* orthorhombic tantalum(V) nitride: HSE06 hybrid DFT theoretical band gap 2.3 eV
* BaTi5O11 (barium pentatitanate) in P21/c, No. 14: r2SCAN meta-GGA calculated density 4.55 g/cc, formation energy with respect to competing phases 1 meV/atom, E_coh per atom 6.71 eV/atom [measured: density = 4.58 g/cm³ (monoclinic, X-ray density, X-ray diffraction)]
* Mg2PN3 in Cmc21, No. 36: derived from AMSET without the carriers' screening of phonons (r2SCAN's bands fitted to HSE06's, with spin-orbit coupling), and from the phonons' Boltzmann equation (r2SCAN+rVV10) figure of merit zT at 600 K and optimal electron doping, with κl scaled from its 300 K value 0.0338
* La2Rh2Sn in P4/mbm: r2SCAN meta-GGA theoretical band gap 0.0 eV
* Nb4InC2 in Cmcm: anisotropic Eliashberg theory in PBEsol anisotropic Eliashberg Tc 2.0 K
* Mg2Pd in Fd-3m: r2SCAN meta-GGA net magnetic moment μ 0.0 Bohr magnetons per atom
* Li3Pd4Sb in I4/mmm, (101) surface: r2SCAN meta-GGA work function 3.5 eV
* Bi3Te in Pmm2, No. 25: r2SCAN+rVV10 calculated density 9.29 g/cc, formation energy with respect to competing phases 93 meV/atom, E_coh per atom 2.56 eV/atom, density of states at the Fermi level 0.73 per eV per atom
* MgMo2O4 in Fd-3m, No. 227: r2SCAN+U+rVV10 calculated density 5.54 g/cc, formation energy with respect to competing phases 6 meV/atom
* Ba3B2N4 (barium nitridoborate) in P212121, No. 19: HSE06 hybrid DFT theoretical direct band gap 3.77 eV, theoretical E_gap with SO coupling 3.58 eV, calculated density 4.69 g/cc, formation energy with respect to competing phases -122 meV/atom
* Sr2GeTe2S2 in P21/m, No. 11: r2SCAN+rVV10 shear modulus 20 GPa, Young's modulus (Y) 51 GPa
* ZrB (zirconium monoboride) in R-3m, No. 166: r2SCAN+D4 V/N 14 Å³/atom
* antiperovskite Ca3AuN: r2SCAN meta-GGA heat of formation -0.8 eV/atom
* Pt5Te4 in P21/c, No. 14: r2SCAN meta-GGA net magnetic moment μ 0.0 Bohr magnetons per atom
* LiInSi2O6 in C2/c, No. 15: HSE06 hybrid DFT (remark: without LO-TO splitting) highest-frequency Γ mode without LO–TO splitting 1075 cm⁻¹
* K2SnTe5 in I4/mcm: r2SCAN+rVV10 theoretical band gap 0.8 eV
* Cu3Au-type PdCu3(221): r2SCAN meta-GGA work function 4.6 eV
* Li5Fe3Sb2O10 in P1, No. 1: r2SCAN+U lowest optical phonon frequency ω_opt(Γ) 63 cm⁻¹
* rock-salt ScBi in Fm-3m: r2SCAN meta-GGA bandwidth of hyperbolic dispersion 0.00 eV, C* 1, CIELAB lightness 74, a* value 1, b* component in CIE L*a*b* color space -1, minimum plasma frequency over polarization directions 2.49 eV
* Bi2Sn2Te5 in P-3m1, No. 164: r2SCAN+rVV10 calculated density 7.11 g/cc, formation energy with respect to competing phases 3 meV/atom, E_coh per atom 3.00 eV/atom
* LiBa4Pb12 in Im-3m, No. 229: r2SCAN meta-GGA net magnetic moment μ 0.0 Bohr magnetons per atom
* BaBe2Si2O7 in Pmn21: HSE06 hybrid DFT lattice contribution to the a-axis thermal conductivity at 300 K (HSE06 + BTE) 4.06 W/(m·K), lattice thermal conductivity along the b axis at 300 K from the Boltzmann transport equation with HSE06 5.14 W/(m·K), phonon thermal conductivity along c at 300 K from Boltzmann transport calculations with the HSE06 hybrid functional 5.23 W/(m·K), phonon mean free path at 50% cumulative lattice thermal conductivity at 300 K (BTE, HSE06) 7.9 nm, direction-averaged LTC in the isotopically pure limit at 300 K (phonon BTE at the HSE06 level) 4.86 W/(m·K), HSE06-BTE ratio of four-phonon to total scattering for heat-conducting modes at T = 300 K 5.8 %
* TiNb2C3 in C2/m: DFT (PBEsol) K0 303 GPa
* TiFe14Al in Cmmm, No. 65: r2SCAN+DMFT at 600 K with a fixed double counting relative resistivity variation (assumed scattering rate 1/τ → 0.1/τ) 8 %, paramagnetic PF (DMFT, 600 K) 0.2 μW/(cm K²), κel (DMFT, PM phase, T = 600 K) 14.2 W/(m·K)
* RbLaF4 in Pnma, No. 62: r2SCAN meta-GGA K0 59 GPa
* AgZn2InTe4 in I-4, No. 82, temperature: 600, bands: hse06, carriers: electrons, doping: 19: phonons at Γ and the response to a field (r2SCAN+rVV10) ε_static as supplied to AMSET 11.3, effective polar-mode energy Epo 22 meV
* NaSrAs in P-62m, No. 189: AMSET without the carriers' screening of phonons (r2SCAN's bands fitted to HSE06's, with spin-orbit coupling) relative contribution of polar optical phonons to hole scattering in the pure crystal at 900 K 96 %, p-type power factor anisotropy at 900 K (AMSET, best-axis peak over worst-axis value at the same doping) 14.3, AMSET best-axis power factor S²σ at optimal hole doping at 900 K 12.7 μW/(cm K²), hole conductivity σp from AMSET (10¹⁹ holes/cm³, 900 K) 4 S/cm, AMSET carrier mobility at a p-type doping level of 10¹⁹ cm⁻³ and T = 900 K 2 cm²/(V s)
* ZnBe3Se4 in P-43m, No. 215, temperature: 300, mass of: Zn, mass: 9.0: Boltzmann equation in r2SCAN, with Zn's mass set to 9 share of κ_lat due to interband phonon tunnelling at 300 K (r2SCAN, Boltzmann equation, mass substitution on one element) 0.54 %, Γ_4ph/Γ_total of heat-carrying phonons at 300 K (r2SCAN, BTE, mass of one element changed) 7.9 %, κ-weighted median phonon MFP at 300 K with mass substitution on one element (Boltzmann transport, r2SCAN meta-GGA) 115.9 nm, a-axis lattice thermal conductivity κ_lat at 300 K with mass substitution on one element (r2SCAN, phonon BTE) 52.68 W/(m·K), phonon thermal conductivity along the b axis at T = 300 K from r²SCAN Boltzmann transport calculations with the mass of one atomic species modified 52.68 W/(m·K), κph ∥ c (300 K, phonon BTE, DFT-r2SCAN, modified mass for one element) 52.68 W/(m·K)
* monoclinic hafnium oxide in P21/c, No. 14: QSGW with the vertex bandgap Eg (QSGW + vertex) 6.94 eV, minimum direct band gap from QSGW with vertex corrections 7.02 eV [measured: band gap = 5.7 eV (monoclinic), smallest direct gap = 5.61 eV (monoclinic, powder, 300 K, diffuse reflectance)]
* KLaNb2O7(010) in Amm2, No. 38: r2SCAN+rVV10 specific surface energy 1.0 J/m2
* LaAsTe(101) in Pnma, No. 62: r2SCAN+rVV10 specific surface energy 0.8 J/m2
* ordered MgSe0.5S0.5 in P-4m2, No. 115: HSE06 hybrid DFT theoretical direct band gap 3.81 eV, calculated density 2.71 g/cc, formation energy with respect to competing phases 22 meV/atom